Simulation summary

crystal	symmetry	lab value	functional	remark	result
yttrium scandium indium carbide YSc2InC	P4/mmm	-	HSE06 hybrid DFT	-	C33 219.9 GPa; C44 75.75 GPa; Poisson's ratio (Voigt–Reuss–Hill average) 0.166; longitudinal sound speed in the polycrystalline material 6.475 km/s; polycrystalline transverse sound velocity 4.098 km/s; θ_D from the mean sound velocity 491.4 K
TiTa2Mo6	P-31m	-	DFT (PBEsol)	-	C33 322.1 GPa; C44 109.2 GPa; Poisson's ratio (Voigt–Reuss–Hill average) 0.328; longitudinal sound speed in the polycrystalline material 5.663 km/s; polycrystalline transverse sound velocity 2.864 km/s; θ_D from the mean sound velocity 381.0 K
ruthenium iridium oxide Ru2IrO6	P-3m1	-	DFT (PBEsol)	-	C33 448.7 GPa; C44 146.8 GPa; Poisson's ratio (Voigt–Reuss–Hill average) 0.372; longitudinal sound speed in the polycrystalline material 6.699 km/s; polycrystalline transverse sound velocity 3.021 km/s; θ_D from the mean sound velocity 482.2 K
Sc2Hf2Co3 intermetallic	R-3m	-	DFT (PBEsol)	-	C33 196.3 GPa; C44 75.93 GPa; Poisson's ratio (Voigt–Reuss–Hill average) 0.314; longitudinal sound speed in the polycrystalline material 4.777 km/s; polycrystalline transverse sound velocity 2.488 km/s; θ_D from the mean sound velocity 325.8 K
SrCa2Cu9 intermetallic	C2/m	-	DFT (PBEsol)	doubtful: it relaxed to a cell whose proportions differ from the given one's by over 8%	C33 145.4 GPa; C44 34.63 GPa; Poisson's ratio (Voigt–Reuss–Hill average) 0.351; longitudinal sound speed in the polycrystalline material 4.320 km/s; polycrystalline transverse sound velocity 2.071 km/s; θ_D from the mean sound velocity 275.6 K
MgNb2Ir3 intermetallic	P4/mmm	-	DFT (PBEsol)	-	C33 278.2 GPa; C44 120.2 GPa; Poisson's ratio (Voigt–Reuss–Hill average) 0.308; longitudinal sound speed in the polycrystalline material 4.838 km/s; polycrystalline transverse sound velocity 2.550 km/s; θ_D from the mean sound velocity 341.2 K
WC-type niobium mononitride	P-6m2	NbN (hexagonal epsilon-NbN, P63/mmc): Poisson's ratio 0.272 (ceramic, 300 K, ultrasonic interferometry), longitudinal speed of sound 8.77 km/s (ceramic, 300 K, ultrasonic interferometry), transverse speed of sound 4.91 km/s (ceramic, 300 K, ultrasonic interferometry); NbN (phase not stated): Debye temperature 309 K	r2SCAN meta-GGA	-	C33 809.9 GPa; C44 226.8 GPa; Poisson's ratio (Voigt–Reuss–Hill average) 0.222; longitudinal sound speed in the polycrystalline material 8.813 km/s; polycrystalline transverse sound velocity 5.269 km/s; θ_D from the mean sound velocity 783.9 K
LaZnRhGe2	I-4m2	-	DFT (PBEsol)	-	C33 170.2 GPa; C44 50.23 GPa; Poisson's ratio (Voigt–Reuss–Hill average) 0.317; longitudinal sound speed in the polycrystalline material 4.644 km/s; polycrystalline transverse sound velocity 2.405 km/s; θ_D from the mean sound velocity 303.3 K
titanium silver carbide Ti4AgC3	P63/mmc	-	HSEsol	-	C33 331.2 GPa; C44 52.26 GPa; Poisson's ratio (Voigt–Reuss–Hill average) 0.275
TaS2	R-3m	-	rVV10	-	C33 53.19 GPa; C44 5.85 GPa; Poisson's ratio (Voigt–Reuss–Hill average) 0.290
tantalum copper germanide Ta5Cu4Ge4	I4/m	-	DFT (PBEsol)	-	C33 288.7 GPa; C44 118.7 GPa; Poisson's ratio (Voigt–Reuss–Hill average) 0.297; longitudinal sound speed in the polycrystalline material 5.032 km/s; polycrystalline transverse sound velocity 2.702 km/s; θ_D from the mean sound velocity 367.3 K
Ti2Pd2Ag	P4/mbm	-	DFT (PBEsol)	-	C33 190.2 GPa; C44 56.44 GPa; Poisson's ratio (Voigt–Reuss–Hill average) 0.367; longitudinal sound speed in the polycrystalline material 4.972 km/s; polycrystalline transverse sound velocity 2.282 km/s; θ_D from the mean sound velocity 304.4 K
Ta3W4N7	P-6m2	-	HSE06 hybrid DFT	-	C33 802.1 GPa; C44 175.5 GPa; Poisson's ratio (Voigt–Reuss–Hill average) 0.267
Al2S2Se	I41md	-	DFT (PBEsol)	-	C33 49.54 GPa; C44 21.12 GPa; largest normal-mode wavenumber at the simulation cell's Brillouin-zone center 500.2 cm-1; Poisson's ratio (Voigt–Reuss–Hill average) 0.226; longitudinal sound speed in the polycrystalline material 4.490 km/s; polycrystalline transverse sound velocity 2.671 km/s
niobium zinc silicide Nb4ZnSi	P4/mcc	-	DFT (PBEsol)	-	C33 314.5 GPa; C44 125.8 GPa; Poisson's ratio (Voigt–Reuss–Hill average) 0.266; longitudinal sound speed in the polycrystalline material 6.425 km/s; polycrystalline transverse sound velocity 3.626 km/s; θ_D from the mean sound velocity 475.1 K
Ge2BiGaTe5	R3m	-	rVV10	-	C33 35.83 GPa; C44 3.88 GPa; Poisson's ratio (Voigt–Reuss–Hill average) 0.406
CaCuBi intermetallic	P-62m	-	DFT (PBEsol)	-	C33 99.42 GPa; C44 41.78 GPa; Poisson's ratio (Voigt–Reuss–Hill average) 0.271; longitudinal sound speed in the polycrystalline material 3.581 km/s; polycrystalline transverse sound velocity 2.008 km/s; θ_D from the mean sound velocity 234.7 K
Sr6ZnBi2 intermetallic	P-62m	-	r2SCAN meta-GGA	-	C33 38.52 GPa; C44 19.91 GPa; Poisson's ratio (Voigt–Reuss–Hill average) 0.240; longitudinal sound speed in the polycrystalline material 3.100 km/s; polycrystalline transverse sound velocity 1.812 km/s; θ_D from the mean sound velocity 176.7 K
scandium palladium silicide Sc6PdSi2	P-62m	-	DFT (PBEsol)	-	C33 105.0 GPa; C44 56.59 GPa; Poisson's ratio (Voigt–Reuss–Hill average) 0.328; longitudinal sound speed in the polycrystalline material 5.739 km/s; polycrystalline transverse sound velocity 2.906 km/s; θ_D from the mean sound velocity 358.4 K
vanadium indium gallium carbide V4InGaC2	P-6m2	-	DFT (PBEsol)	-	C33 307.7 GPa; C44 132.9 GPa; Poisson's ratio (Voigt–Reuss–Hill average) 0.219; longitudinal sound speed in the polycrystalline material 7.041 km/s; polycrystalline transverse sound velocity 4.223 km/s; θ_D from the mean sound velocity 602.9 K
BaCaGa intermetallic	P4/nmm	-	DFT (PBEsol)	-	C33 28.64 GPa; C44 8.41 GPa; Poisson's ratio (Voigt–Reuss–Hill average) 0.347; longitudinal sound speed in the polycrystalline material 2.831 km/s; polycrystalline transverse sound velocity 1.371 km/s; θ_D from the mean sound velocity 140.5 K
ordered Ba0.8Sr0.2Au	P4/mmm	-	DFT (PBEsol)	-	C33 59.35 GPa; C44 17.12 GPa; Poisson's ratio (Voigt–Reuss–Hill average) 0.316; longitudinal sound speed in the polycrystalline material 2.618 km/s; polycrystalline transverse sound velocity 1.359 km/s; θ_D from the mean sound velocity 146.9 K
Nb4VMn5 intermetallic	P4/mmm	-	DFT (PBEsol)	-	C33 460.4 GPa; C44 66.36 GPa; Poisson's ratio (Voigt–Reuss–Hill average) 0.325; longitudinal sound speed in the polycrystalline material 6.544 km/s; polycrystalline transverse sound velocity 3.334 km/s; θ_D from the mean sound velocity 468.3 K
Hf4CuZn3 intermetallic	P4/mmm	-	DFT (PBEsol)	-	C33 151.4 GPa; C44 72.08 GPa; Poisson's ratio (Voigt–Reuss–Hill average) 0.362; longitudinal sound speed in the polycrystalline material 3.930 km/s; polycrystalline transverse sound velocity 1.829 km/s; θ_D from the mean sound velocity 238.2 K
Ca2Cu3Ga	P63/mmc	-	DFT (PBEsol)	-	C33 130.4 GPa; C44 32.27 GPa; Poisson's ratio (Voigt–Reuss–Hill average) 0.289; longitudinal sound speed in the polycrystalline material 4.666 km/s; polycrystalline transverse sound velocity 2.540 km/s; θ_D from the mean sound velocity 326.7 K
HfZrPt2	P4mm	-	DFT (PBEsol)	-	C33 239.1 GPa; C44 53.94 GPa; Poisson's ratio (Voigt–Reuss–Hill average) 0.309; longitudinal sound speed in the polycrystalline material 3.655 km/s; polycrystalline transverse sound velocity 1.923 km/s; θ_D from the mean sound velocity 242.2 K
CsAgTeCl6	P312	-	DFT (PBEsol)	-	C33 13.16 GPa; C44 5.26 GPa; Poisson's ratio (Voigt–Reuss–Hill average) 0.369; longitudinal sound speed in the polycrystalline material 2.404 km/s; polycrystalline transverse sound velocity 1.094 km/s; θ_D from the mean sound velocity 112.6 K
Ti4C2SbP	P-6m2	-	DFT (PBEsol)	-	C33 312.7 GPa; C44 131.1 GPa; Poisson's ratio (Voigt–Reuss–Hill average) 0.257; longitudinal sound speed in the polycrystalline material 7.266 km/s; polycrystalline transverse sound velocity 4.153 km/s; θ_D from the mean sound velocity 578.9 K
cesium gold sulfide CsAuS2	P4/mbm	-	DFT-LDA	-	C33 119.9 GPa; C44 17.87 GPa; largest normal-mode wavenumber at the simulation cell's Brillouin-zone center 331.0 cm-1; Poisson's ratio (Voigt–Reuss–Hill average) 0.302; longitudinal sound speed in the polycrystalline material 2.965 km/s; polycrystalline transverse sound velocity 1.578 km/s
Sc3HfCu2 intermetallic	P4/mmm	-	DFT (PBEsol)	-	C33 131.5 GPa; C44 55.11 GPa; Poisson's ratio (Voigt–Reuss–Hill average) 0.290; longitudinal sound speed in the polycrystalline material 4.753 km/s; polycrystalline transverse sound velocity 2.587 km/s; θ_D from the mean sound velocity 325.5 K
RbScGeCl6	P312	-	DFT (PBEsol)	-	C33 14.72 GPa; C44 7.34 GPa; Poisson's ratio (Voigt–Reuss–Hill average) 0.352; longitudinal sound speed in the polycrystalline material 3.086 km/s; polycrystalline transverse sound velocity 1.476 km/s; θ_D from the mean sound velocity 158.4 K
MgV2Ir3 intermetallic	P4/mmm	-	DFT (PBEsol)	-	C33 284.1 GPa; C44 131.4 GPa; Poisson's ratio (Voigt–Reuss–Hill average) 0.287; longitudinal sound speed in the polycrystalline material 5.083 km/s; polycrystalline transverse sound velocity 2.776 km/s; θ_D from the mean sound velocity 382.6 K